DFT results

Al₂AgCuS₂Se₂ (P1, triclinic)
functional: MACE-MPA-0 (machine-learned potential)
V/N: 22 Å³/atom

ordered Sc₂In₀.₅Al₀.₅ (P6̄m2, hexagonal)
functional: BEEF-vdW
V/N: 22 Å³/atom

SnPb₃S₂Se₂ (Cmmm, orthorhombic), under 2 GPa
functional: HSE06
V/N: 27 Å³/atom

Fr2AsOCl4F (I4mm), -2.4% uniaxial strain along [001]
functional: r2SCAN+SOC
V/N: 30 Å³/atom

Cd₂Sn₂As₂BiSb (C2, monoclinic), under 0.5 GPa
functional: PBEsol
V/N: 31 Å³/atom

ScAgGeO₄ (I4̄, tetragonal)
functional: SevenNet-l3i5 (machine-learned potential)
V/N: 17 Å³/atom

CdZnBe₂Te₄ (Pc, monoclinic)
functional: SevenNet-0 (machine-learned potential)
V/N: 27 Å³/atom

Tl₅P₃S₃ (Pmm2, orthorhombic)
functional: PBEsol
V/N: 28 Å³/atom

Cu7AgS4 (Cm)
functional: vdW-DF-C09
remark: doubtful: it relaxed to a cell whose proportions differ from the given one's by over 8%
V/N: 14 Å³/atom

ordered Sn₀.₂₅Si₀.₇₅O₂ (P3, trigonal)
functional: rigid-ion Morse (force field)
V/N: 18 Å³/atom

Fe₃YLa₂Si₆ (C2/m, monoclinic)
functional: HSE06
V/N: 17 Å³/atom

Al₃Rh₂Nb (P4/mmm, tetragonal), (001)-plane biaxial strain: -1%
functional: HSE06
V/N: 14 Å³/atom

cinnabar-type mercuric oxide
functional: vdW-DF-cx
V/N: 16 Å³/atom
experiment: HgO (Imm2): volume 16.13 Å³/atom (diffraction)

HfSr₂S₄ (I4/mmm, tetragonal)
functional: HSE06
V/N: 26 Å³/atom

WNbMoAl (P4mm)
functional: LAK
V/N: 17 Å³/atom

Al3PAs2 (P63mc), -3% uniaxial strain along [1-100]
functional: PBEsol
V/N: 22 Å³/atom